We ran PBEsol on HSE06 bands with spin–orbit coupling on tetragonal GaP in P42/mnm (remark: doubtful) and found that its hole mobility at 300 K (along c) is 127.7 cm²/(V s). Experimentally, GaP (sphalerite, F-43m) has a hole mobility of 150 cm²/(V s) (293 K).
We ran WC on fcc Pd (biaxially strained by -0.8% in the (110) plane) and found that its density of states within about 0.2 eV of the Fermi level is 2.261 states/eV per atom, its mean Fermi velocity is 2.918 10⁵ m/s, its Drude plasma energy (mean over directions) is 7.325 eV and its resistivity times mean free path, ρλ (mean over directions) is 4.148 10⁻¹⁶ Ω m². Experimentally, unstrained Pd (Fm-3m) has a plasma energy of 5.46 eV (Drude fit by eye to infrared optical constants).
When monoclinic CsNaCdO2 in C2/m is calculated with r²SCAN, the mean distance from Cs to its nearest neighbour is 2.879 Å.
We ran SOGGA on tetragonal VRuNi2 in P4/mmm and found that its lowest optical phonon at the zone centre (negative if imaginary) is 167.0 cm⁻¹.
We ran HSE06 on tetragonal CaSc2Se4 in I422 (using the CaAl2Se4 cell parameters) and found that its calculated smallest direct gap is 2.003 eV.
We ran HSE06 on cubic ScZrGa4 in F-43m and found that its bulk modulus is 107 GPa.
When trigonal Sn6STe5 in P-3m1 (at 1 GPa) is calculated with LC-ωPBE, the calculated smallest direct gap is 3.606 eV.
When rhombohedral GaAl4As3N2 in R3m is calculated with HSE06, the calculated band gap is 0.00 eV.